{"formula": "monoclinic HgCd2Se3", "sg": "No. 9", "xc": "HSE06", "calculated band gap Eg [eV]": 0.93}
{"formula": "monoclinic Cu2CdSiSe2S2", "sg": "No. 5", "xc": "HSE06", "calculated band gap Eg [eV]": 1.89}
{"formula": "orthorhombic Freon 13", "sg": "No. 36", "xc": "HSE06", "calculated band gap Eg [eV]": 8.31}
{"formula": "Ho6RuO12", "sg": "R-3", "xc": "r2SCAN", "remark": "4f levels left out", "calculated band gap Eg [eV]": 0.06}
{"formula": "Cu2ZnSnTe2Se2", "sg": "C2", "xc": "HSE06", "calculated band gap Eg [eV]": 0.60}
{"formula": "Sn5Te4S", "sg": "R3m", "xc": "r²SCAN+rVV10", "remark": "without spin-orbit coupling", "calculated band gap Eg [eV]": 0.10}
{"formula": "orthorhombic UTiNb2O10", "sg": "No. 70", "xc": "DD-r²SCANH with spin-orbit coupling", "calculated band gap Eg [eV]": 4.43}
{"formula": "tetragonal Sr2Pt3ZnSi4", "sg": "No. 115", "xc": "r²SCAN+rVV10", "calculated band gap Eg [eV]": 0.00}
{"formula": "trigonal FeGa2Se4", "sg": "No. 164", "xc": "HSE06", "calculated band gap Eg [eV]": 1.22}
{"formula": "orthorhombic bismuthyl iodate", "sg": "No. 29", "xc": "an optimally tuned hybrid with spin-orbit coupling", "calculated band gap Eg [eV]": 3.75, "observed": "optical gap 3.13 eV (orthorhombic, powder, 298 K, indirect, UV-vis diffuse reflectance)"}
{"formula": "orthorhombic CuPtSbS3", "sg": "No. 19", "xc": "DD-r²SCANH with spin-orbit coupling", "calculated band gap Eg [eV]": 0.91}
{"formula": "CaIn2O4", "sg": "Fd-3m", "xc": "HSE06", "calculated band gap Eg [eV]": 3.58, "observed": "CaIn2O4 (Pnma): band gap 3.2 eV (powder, approximate, RuO2-loaded photocatalyst)"}
{"formula": "zinc-blende ZnS", "xc": "HSE06", "calculated band gap Eg [eV]": 3.28, "observed": "band gap 3.54 eV (sphalerite, 298 K)"}
{"formula": "tetragonal Cd5TeS4", "sg": "No. 119", "xc": "HSE06", "calculated band gap Eg [eV]": 1.32, "observed": "CdS0.8Te0.2 (alloy, wurtzite, P63mc): optical gap 2.0 eV (film, direct allowed transition, optical transmission)"}
{"formula": "monoclinic In2Ti2O7", "sg": "No. 12", "xc": "r2SCAN", "calculated band gap Eg [eV]": 3.80}
{"formula": "trigonal Al4C2SeS", "sg": "No. 156", "xc": "HSE06", "calculated band gap Eg [eV]": 3.26}
{"formula": "monoclinic Ba2Ti6O13", "sg": "No. 12", "xc": "r²SCAN+U", "calculated band gap Eg [eV]": 0.79}
{"formula": "orthorhombic Cu2ZnIn2S5", "sg": "No. 20", "xc": "HSE06", "calculated band gap Eg [eV]": 1.53}
{"formula": "monoclinic CdSb2F8", "sg": "No. 15", "xc": "HSE06", "calculated band gap Eg [eV]": 5.15}
{"formula": "trigonal K2SnP2S6", "sg": "No. 147", "xc": "HSE06", "calculated band gap Eg [eV]": 1.40}
{"formula": "ZnTe", "sg": "F-43m", "xc": "DD-r²SCANH with spin-orbit coupling", "calculated band gap Eg [eV]": 2.29, "observed": "band gap 2.26 eV"}
{"formula": "orthorhombic Sr4Zn3Ge", "sg": "No. 25", "xc": "r2SCAN", "calculated band gap Eg [eV]": 0.00}
{"formula": "cubic Hf3Ni3Sb4", "sg": "No. 220", "xc": "HSE06", "calculated band gap Eg [eV]": 0.77}
{"formula": "monoclinic aluminium trichloride", "sg": "No. 12", "xc": "HSE06", "calculated band gap Eg [eV]": 6.62}
{"formula": "monoclinic Ag2CdGeTe3Se", "sg": "No. 8", "xc": "HSE06", "calculated band gap Eg [eV]": 0.61}
{"formula": "monoclinic Bi4O4Se3", "sg": "No. 8", "xc": "HSE06", "calculated band gap Eg [eV]": 1.26}
{"formula": "tetragonal VNi5Cu2", "sg": "No. 139", "xc": "r2SCAN", "calculated band gap Eg [eV]": 0.00}
{"formula": "trigonal LaAlGe2", "sg": "No. 164", "xc": "r2SCAN", "calculated band gap Eg [eV]": 0.00}
{"formula": "NaNdO2", "sg": "I41/amd", "case": "start: r²SCAN", "xc": "GW (G₀W₀@r²SCAN)", "remark": "4f levels left out", "calculated band gap Eg [eV]": 5.61}
{"formula": "monoclinic Cu2In2SiS6", "sg": "No. 5", "xc": "HSE06", "calculated band gap Eg [eV]": 2.08}
{"formula": "DyAlCO", "sg": "R-3m", "xc": "HSE06", "remark": "4f levels left out", "calculated band gap Eg [eV]": 1.16}
{"formula": "orthorhombic CuScSnS3", "sg": "No. 62", "xc": "HSE06", "calculated band gap Eg [eV]": 1.69}